{"formula": "rhombohedral HfCs₄GeCl₁₂", "sg": "R3̄m", "xc": "DFT (PBEsol)", "static relative permittivity": 6.3}
{"formula": "rock salt CsBr", "sg": "Fm3̄m", "xc": "r2SCAN meta-GGA", "CBM effective mass [m_e]": 0.39}
{"formula": "Cs4PdNiAs4", "sg": "C2/m", "xc": "PET-OMat-S (machine-learned potential)", "remark": "without LO-TO splitting", "highest Γ-point phonon frequency [cm-1]": 309}
{"formula": "orthorhombic Mn₂LiO₂F₃", "sg": "Cmcm", "xc": "PBE+U", "total magnetic moment per atom [μB/atom]": 0.00}
{"formula": "orthorhombic Ti₃ZrSi₄", "sg": "Pmc2₁", "case": "Pmc21 ordering, 30% unlike pairs", "xc": "DFT (PBEsol)", "calculated energy gap [eV]": 0.00}
{"formula": "cubic PtNa₂H₆", "sg": "Fm3̄m", "xc": "vdW-DF", "ν (Hill average)": 0.222, "polycrystalline longitudinal sound velocity [km/s]": 3.410, "transverse acoustic velocity v_T in polycrystalline form [km/s]": 2.038, "Debye temperature from elastic constants [K]": 298.2}
{"formula": "tetragonal PtFe₆Mn", "sg": "P4/mmm", "case": "-0.5% [110] uniaxial strain", "xc": "DFT (PBEsol)", "average transverse strain [%]": 0.172}
{"formula": "rock salt MnS", "xc": "DFT (PBE)", "remark": "not the ground state", "lattice parameter a [angstrom]": 5.089, "density [g/cm^3]": 4.385, "average distance from each atom to its closest neighbor [angstrom]": 2.544, "shortest Mn–neighbor distance in the first coordination shell [angstrom]": 2.544, "maximum first-shell Mn–neighbour separation r_max [angstrom]": 2.544, "lab value": "a = 5.223 Å (rock salt, 298 K, X-ray diffraction), density = 4 g/cm³"}
{"formula": "hexagonal GeCr₄O₇", "sg": "P6₃", "xc": "r2SCAN meta-GGA", "total magnetic moment per atom [μB/atom]": 0.00}
{"formula": "orthorhombic HGaO₂", "sg": "Pmn2₁", "case": "keeping the HAlO₂ lattice", "xc": "DFT (PBE)", "Debye temperature from elastic constants [K]": 782.7}
{"formula": "In2PAs", "sg": "P-4m2", "xc": "r2SCAN meta-GGA", "average volume per atom [Å³ per atom]": 27.1}
{"formula": "TaCd3", "sg": "Pm-3m", "xc": "DFT (PBE)", "density [g/cm^3]": 10.91, "average distance from each atom to its closest neighbor [angstrom]": 3.032, "lattice parameter a [angstrom]": 4.289, "⟨d_NN⟩ (Cd site, 12-fold coordination) [angstrom]": 3.032}
{"formula": "hexagonal MoWS₄", "sg": "P6̄m2", "case": "-1.2% [112̄0] uniaxial strain", "xc": "PBE+D3(BJ)", "remark": "without LO-TO splitting", "highest Γ-point phonon frequency [cm-1]": 469}
{"formula": "orthorhombic SiGe", "sg": "Pmna", "case": "(001) biaxial strain, ε = -1%", "xc": "GFN1-xTB (tight binding)", "average volume per atom [Å³ per atom]": 22.8}
{"formula": "ZnTe", "sg": "F-43m", "case": "-1% biaxial strain in the (111) plane", "xc": "HSE06 hybrid DFT", "calculated energy gap [eV]": 1.87, "lab value": "unstrained ZnTe (F-43m): band gap = 2.39 eV (2 K)"}
{"formula": "SnSb₂Te₄", "case": "two-dimensional structure, +1.5% in-plane uniaxial strain perpendicular to the shortest lattice vector", "xc": "DFT (PBEsol)", "average distance from each atom to its closest neighbor [angstrom]": 3.041, "vertical height h between the lowest and highest atoms [angstrom]": 10.95, "shortest Te–neighbor distance in the first coordination shell [angstrom]": 2.982, "maximum first-shell Te–neighbour separation r_max [angstrom]": 3.163, "resulting in-plane strain in the transverse direction [%]": -0.356}
{"formula": "orthorhombic CoPtGeSi", "sg": "Pmn2₁", "xc": "PET-OMat-S (machine-learned potential)", "softest optical mode frequency at q = 0 (negative if unstable) [cm-1]": 76.67}
{"formula": "rhombohedral SnMgN₂", "sg": "R3m", "case": "under uniaxial strain of +3% in the [0001] direction, other dimensions fixed", "xc": "DFT (PBE)", "average distance from each atom to its closest neighbor [angstrom]": 2.080, "shortest Sn–neighbor distance in the first coordination shell [angstrom]": 2.024, "maximum first-shell Sn–neighbour separation r_max [angstrom]": 2.175}
{"formula": "orthorhombic GaIn₃PSb₂As", "sg": "Pmm2", "case": "-1% [001] uniaxial strain", "xc": "PBE+D3", "E_strain [meV per atom]": 0.439, "uniaxial stress (tension positive) [GPa]": -0.465}
{"formula": "TaNbP2", "sg": "P-6m2", "xc": "PET-OMat-S (machine-learned potential)", "softest optical mode frequency at q = 0 (negative if unstable) [cm-1]": 107.0}
{"formula": "lonsdaleite (C)", "case": "(0001) plane strained biaxially by +1.6%, remaining dimensions unchanged", "xc": "RPBE", "calculated energy gap [eV]": 3.58, "lab value": "unstrained C (diamond, Fd-3m): band gap = 5.5 eV (bulk)"}
{"formula": "Ga₂SeTe₂", "case": "two-dimensional structure, keeping the Sb₂SeTe₂ lattice", "xc": "DFT (PBE)", "remark": "doubtful", "E_vac − E_F [eV]": 5.84}
{"formula": "hexagonal HfO₂", "sg": "P6₂22", "xc": "DFT (PBEsol)", "formation energy [eV/atom]": -3.28, "lab value": "HfO2 (monoclinic, P21/c): formation enthalpy = -1113 kJ/mol, or -3.8457 eV/atom (298 K)"}
{"formula": "cubic SnNb₃", "xc": "rSCAN", "remark": "doubtful: it includes the strain energy of another functional's geometry", "formation energy [eV/atom]": -0.21, "lab value": "NbSn0.3333 (alloy, Pm-3n): formation enthalpy = -21.59 kJ/mol (298 K, Knudsen effusion mass spectrometry at high temperature)"}